ZrGeSi2O8 (space group P3m1) / rigid-ion Morse (force field) / volume per atom 21.4 Å^3/atom
W3MoSe6Te2 (space group Pmm2), +1% uniaxial strain along [001] / LDA / orientationally averaged effective hole mass (harmonic average) 1.011 m₀
ZrCrSb2 (space group P-3m1) / SevenNet-l3i5 (machine-learned potential) (remark: not the ground state) / volume per atom 22.7 Å^3/atom
NbMoReWS8 (space group Pmm2), (010) biaxial strain, ε = -2% / r2SCAN+D3(BJ) / electronic DOS in a window of about ±0.4 eV centered on the Fermi energy 0.358 states/eV per atom / E_strained − E_unstrained 12.09 meV per atom / average in-plane stress (tensile positive) -5.258 GPa
GeS2 (space group P42/nmc) / PBE+D3(BJ) / volume per atom 21.9 Å^3/atom [observed: GeS2 (I-42d): volume = 22.88 Å³/atom (diffraction)]
IrCoNi2Si4 (space group Pm), (001) biaxial strain, ε = +2.4% / GGA-PBEsol / lattice parameter a 5.373 angstrom / b-axis length 3.322 angstrom / cell parameter along the c axis 5.677 angstrom / volumetric mass density 7.881 g/cm3 / avg. NN distance rNN 2.306 angstrom / shortest bond length from Si to its first coordination sphere 2.256 angstrom
Ba2SnTiO6 (space group P4mm) / HSEsol / calculated direct band gap 4.167 eV
Pd6Ge2Si (space group P-6) / GGA-PBEsol / volume per atom 14.5 Å^3/atom
SnSi2 (space group P3m1) / HSEsol / calculated E_gap 0.65 eV
tetragonal CaTiO3 (space group I4/mcm), -3% uniaxial strain along [110] / GLLB-SC / orientationally averaged effective hole mass (harmonic average) 0.825 m₀
WMoTe4 (space group P-6m2), (0001) biaxial strain, ε = -0.5% / rev-vdW-DF2 / out-of-plane strain normal to (0001) 0.238 %
Al2PAs (space group P3m1) / optB88-vdW (remark: doubtful: it includes the strain energy of another functional's geometry) / formation energy from the elements -0.66 eV/atom
Fe6CuNi (space group P4/mmm) / EAM (force field) / minimum optical phonon frequency ω_min at the Γ point (imaginary modes negative) 105.5 cm^-1
Zr3Ti3In2C2 (space group P-4m2), +2.25% biaxial strain in the (001) plane / MACE-MPA-0 (machine-learned potential) / volume per atom 17.7 Å^3/atom
LaYAl2O6 (space group R32), uniaxial strain ε = +3.6% along [11-20] / PET-MAD-S 1.6+D3(BJ) (machine-learned potential) (remark: doubtful: the cells may differ in a second way, such as a distortion that only some of them made, so their differences needn't come from the stated change) / E_strained − E_unstrained 10.75 meV per atom
HgZnS2 (space group R3m) / LDA / minimum optical phonon frequency ω_min at the Γ point (imaginary modes negative) 37.22 cm^-1
CoF2 (space group P42/mnm), (001) biaxial strain, ε = -2.4% / PBEsol+U / maximum site-projected spin moment 2.740 μ_B / E_strained − E_unstrained 6.435 meV per atom / average in-plane stress (tensile positive) -3.746 GPa [observed: unstrained CoF2 (P42/mnm): ordered moment = 2.57 μB (for Co, at a low temperature)]
YInO3 (space group R32) / r²SCAN / minimum optical phonon frequency ω_min at the Γ point (imaginary modes negative) 138.0 cm^-1
PdNi (space group P-3m1) / r²SCAN / net spin moment 0.55 Bohr magnetons per atom
CoAgAl2 (space group P4mm) / GGA-PBEsol / calculated E_gap 0.00 eV
ScGaO3 (space group Pnma), uniaxial strain ε = +1.5% along [001] / GGA-PBE / E_strained − E_unstrained 1.658 meV per atom / uniaxial stress (+ tensile, − compressive) 3.540 GPa
ScTaMn4 (space group P-6m2), under biaxial strain of +2.4% in the (0001) plane, other dimensions fixed / GGA-PBEsol / avg. NN distance rNN 2.526 angstrom / shortest bond length from Sc to its first coordination sphere 2.818 angstrom / longest Sc bond length in the first coordination shell 2.988 angstrom
In2Ga5N7 (space group I-4m2) / SevenNet-0+D3(BJ) (machine-learned potential) / C44 101.5 GPa
CrTiCN (space group P4/mmm), uniaxial strain ε = -2% along [100] / LDA (remark: not the ground state) / electronic DOS in a window of about ±0.2 eV centered on the Fermi energy 0.843 states/eV per atom / average Fermi velocity 3.001 10⁵ m/s / spin polarization near the Fermi level 40.53 % / maximum site-projected spin moment 1.252 μ_B / E_strained − E_unstrained 4.443 meV per atom / uniaxial stress (+ tensile, − compressive) -7.665 GPa
TiTaRe2 (space group Pmmm), +2% biaxial strain in the (010) plane, other dimensions held / GGA-PBEsol / avg. NN distance rNN 2.698 angstrom / shortest bond length from Ti to its first coordination sphere 2.698 angstrom / longest Ti bond length in the first coordination shell 2.795 angstrom
FeCoPd4 (space group Pnma) / GGA-PBE / maximum site-projected spin moment 3.110 μ_B
W3MoSe4Te4 (space group Pmm2), uniaxial strain ε = +2% along [001] / r²SCAN / calculated E_gap 0.79 eV
MoWS4 (space group C2/m), (100) biaxial strain, ε = +0.5% / PBE+D3(BJ) (remark: doubtful) / CBM effective mass 0.59 m₀
CuIn5Se8 (space group P-42m), (001) biaxial strain, ε = -1% / GGA-PBEsol / volume per atom 26.8 Å^3/atom
hexagonal perovskite RbNiCl3, uniaxial strain ε = +1% along [0001] / GGA-PBE / net spin moment 0.40 Bohr magnetons per atom
SnPbGe2 (space group Pmm2) / GGA-PBE / electronic DOS in a window of about ±0.2 eV centered on the Fermi energy 0.220 states/eV per atom / average Fermi velocity 5.387 10⁵ m/s
Zn3BiPAs2 (space group P-6m2) / MACE-MPA-0 (machine-learned potential) / formation energy from the elements 0.09 eV/atom